Calculated properties

crystal & symmetry & case & theory & result & observed \\
\hline
Pb3Hf2TiO9 & P4/mmm & - & r²SCAN & a 4.075 angstrom; lattice parameter c 12.13 angstrom; density 9.650 g/cc; mean nearest-neighbor separation 2.170 angstrom & - \\
β-Si₃N₄ & - & biaxial ε∥ = +0.8%, (0001) plane & GGA-PBEsol & a 7.688 angstrom; lattice parameter c 2.902 angstrom; density 3.137 g/cc; mean nearest-neighbor separation 1.744 angstrom; shortest N–neighbor distance in the first coordination shell 1.744 angstrom; largest N–ligand distance in the first coordination shell 1.751 angstrom & unstrained Si3N4 (β, P63/m): a = 7.595 Å, density 3190 kg/m³ (theoretical pore-free density) \\
Fe9PtNi2 & P4/mmm & at 5 GPa & GGA-PBEsol & a 3.737 angstrom; lattice parameter c 9.613 angstrom; density 10.08 g/cc; mean nearest-neighbor separation 2.438 angstrom; shortest Fe–neighbor distance in the first coordination shell 2.410 angstrom; largest Fe–ligand distance in the first coordination shell 3.281 angstrom & - \\
monoclinic Ba₂FeGaF₉ & No. 4 & - & PBE+U & a 5.850 angstrom; length of lattice vector b 7.657 angstrom; lattice parameter c 9.056 angstrom; β (conventional cell) 91.80 deg & - \\
cubic SrPbTi₂O₆ & No. 225 & +0.75% uniaxial deformation along [111] & GGA-PBE & a 7.921 angstrom; density 6.503 g/cc; mean nearest-neighbor separation 2.143 angstrom; shortest O–neighbor distance in the first coordination shell 1.980 angstrom; largest O–ligand distance in the first coordination shell 1.980 angstrom; ⟨ε⊥⟩ -0.185 % & - \\
monoclinic CoNi₃GeSi₃ & No. 6 & - & GGA-PBE & a 5.262 angstrom; length of lattice vector b 3.277 angstrom; lattice parameter c 5.776 angstrom; density 6.534 g/cc; mean nearest-neighbor separation 2.296 angstrom; β (conventional cell) 90.12 deg & - \\
orthorhombic Sc₃Co₂Ge₃ & No. 63 & biaxial ε∥ = -2%, (001) plane & r²SCAN & a 3.929 angstrom; length of lattice vector b 9.653 angstrom; lattice parameter c 13.45 angstrom; density 6.125 g/cc; mean nearest-neighbor separation 2.490 angstrom; shortest Ge–neighbor distance in the first coordination shell 2.286 angstrom & Sc3Co2Ge3 (Cmcm): a = 4.078, b = 9.93, c = 13.243 Å (diffraction, on the paper's own axes) \\
orthorhombic ZrMoSiGe & No. 47 & 6 GPa & r²SCAN & a 3.500 angstrom; length of lattice vector b 3.972 angstrom; lattice parameter c 4.591 angstrom; density 7.489 g/cc; mean nearest-neighbor separation 2.647 angstrom; shortest Mo–neighbor distance in the first coordination shell 2.647 angstrom & - \\
monoclinic CuGaAsCl & No. 9 & -1.5% uniaxial deformation along [010] & GGA-PBE & a 8.545 angstrom; length of lattice vector b 7.781 angstrom; lattice parameter c 7.092 angstrom; density 4.179 g/cc; mean nearest-neighbor separation 2.338 angstrom; shortest Cl–neighbor distance in the first coordination shell 2.301 angstrom & - \\
tetragonal SiO₂ & No. 141 & - & GGA-PBEsol & a 3.503 angstrom; lattice parameter c 8.448 angstrom; density 3.850 g/cc; mean nearest-neighbor separation 1.763 angstrom & SiO2 (amorphous, fused quartz fiber): density 2.2 g/cm³ \\
tetragonal Cd₂HgBr₃I₃ & No. 119 & 1 GPa & PBE+D3(BJ) & a 4.867 angstrom; lattice parameter c 24.18 angstrom; density 6.065 g/cc; mean nearest-neighbor separation 2.891 angstrom; shortest Br–neighbor distance in the first coordination shell 2.839 angstrom; largest Br–ligand distance in the first coordination shell 3.441 angstrom & - \\
PdCoOS & R3m & +2.4% uniaxial strain along [0001] & GGA-PBEsol & a 2.990 angstrom; lattice parameter c 19.53 angstrom; density 7.034 g/cc; mean nearest-neighbor separation 2.035 angstrom; shortest O–neighbor distance in the first coordination shell 2.009 angstrom; largest O–ligand distance in the first coordination shell 2.009 angstrom & - \\
perovskite RbMnF₃ & No. 221 & - & GGA-PBEsol & a 4.207 angstrom; density 4.402 g/cc; mean nearest-neighbor separation 2.278 angstrom & a = 4.25 Å (cubic, X-ray diffraction), density 4.32 g/cm³ (perovskite) \\
Cu2GaAlO4 & P-3m1 & -2% biaxial strain in the (0001) plane & GGA-PBEsol & a 2.853 angstrom; lattice parameter c 11.45 angstrom; density 5.917 g/cc; mean nearest-neighbor separation 1.872 angstrom; shortest Cu–neighbor distance in the first coordination shell 1.850 angstrom; largest Cu–ligand distance in the first coordination shell 1.856 angstrom & - \\
orthorhombic PbBiO₂Cl & No. 63 & - & GGA-PBEsol & a 5.623 angstrom; length of lattice vector b 12.25 angstrom; lattice parameter c 5.580 angstrom; density 8.355 g/cc; mean nearest-neighbor separation 2.476 angstrom & a = 5.627, b = 12.425, c = 5.575 Å (diffraction, on the paper's own axes), density 8.16 g/cm³ (perite) \\
Rh & - & 12 GPa & GGA-PBEsol & a 3.733 angstrom; density 13.14 g/cc; mean nearest-neighbor separation 2.640 angstrom; shortest Rh–neighbor distance in the first coordination shell 2.640 angstrom; largest Rh–ligand distance in the first coordination shell 2.640 angstrom; ΔV/V -3.627 % & Rh (fcc, Fm-3m) at ambient pressure: a = 3.795 Å, density 12.4 g/cm³ (298 K) \\
monoclinic Mn₂AlSb & No. 4 & +2% uniaxial deformation along [001] & GGA-PBE & a 4.907 angstrom; length of lattice vector b 4.973 angstrom; lattice parameter c 5.042 angstrom; density 6.981 g/cc; mean nearest-neighbor separation 2.548 angstrom; shortest Al–neighbor distance in the first coordination shell 2.529 angstrom & - \\
AgCd & Pm-3m & - & r²SCAN & a 3.348 angstrom; density 9.751 g/cc; mean nearest-neighbor separation 2.899 angstrom & a = 3.332 Å (β, CsCl type) \\
SnSi3Ge4 & Amm2 & +1.2% uniaxial strain along [010] & GGA-PBEsol & a 4.017 angstrom; length of lattice vector b 8.151 angstrom; lattice parameter c 11.34 angstrom; density 4.414 g/cc; mean nearest-neighbor separation 2.436 angstrom; shortest Ge–neighbor distance in the first coordination shell 2.394 angstrom & - \\
orthorhombic Fe₅Co₄Ni & No. 65 & biaxial ε∥ = +1.6%, (001) plane & GGA-PBEsol & a 4.004 angstrom; length of lattice vector b 19.99 angstrom; lattice parameter c 2.759 angstrom; density 8.627 g/cc; mean nearest-neighbor separation 2.423 angstrom; shortest Fe–neighbor distance in the first coordination shell 2.420 angstrom & - \\
rhombohedral Al₄HfZrC₅ & No. 160 & biaxial ε∥ = +1.6%, (0001) plane & GGA-PBE & a 3.394 angstrom; lattice parameter c 40.78 angstrom; density 5.358 g/cc; mean nearest-neighbor separation 2.106 angstrom; shortest Al–neighbor distance in the first coordination shell 1.947 angstrom; largest Al–ligand distance in the first coordination shell 2.173 angstrom & - \\
orthorhombic CaCO₃ & No. 62 & biaxial ε∥ = +1.6%, (001) plane & r²SCAN & a 6.707 angstrom; length of lattice vector b 8.653 angstrom; lattice parameter c 4.331 angstrom; density 2.645 g/cc; mean nearest-neighbor separation 1.507 angstrom; shortest C–neighbor distance in the first coordination shell 1.283 angstrom & CaCO3 (Pnma): a = 5.743, b = 4.962, c = 7.969 Å (diffraction, on the paper's own axes); unstrained CaCO3 (orthorhombic, Pnma): density 2930 kg/m³ (298 K) \\
tetragonal MnFeCo₆ & No. 123 & -1.6% uniaxial deformation along [110] & DFT-LDA & a 3.364 angstrom; lattice parameter c 6.838 angstrom; density 9.966 g/cc; mean nearest-neighbor separation 2.359 angstrom; shortest Fe–neighbor distance in the first coordination shell 2.359 angstrom; largest Fe–ligand distance in the first coordination shell 2.413 angstrom & - \\
AlAs & - & 4 GPa & GGA-PBE & a 5.632 angstrom; density 3.789 g/cc; mean nearest-neighbor separation 2.439 angstrom; shortest As–neighbor distance in the first coordination shell 2.439 angstrom; largest As–ligand distance in the first coordination shell 2.439 angstrom; ΔV/V -5.162 % & AlAs (cubic, F-43m) at ambient pressure: a = 5.63 Å; AlAs (zincblende, F-43m) at ambient pressure: density 3.76 g/cm³ (calculated from lattice parameter) \\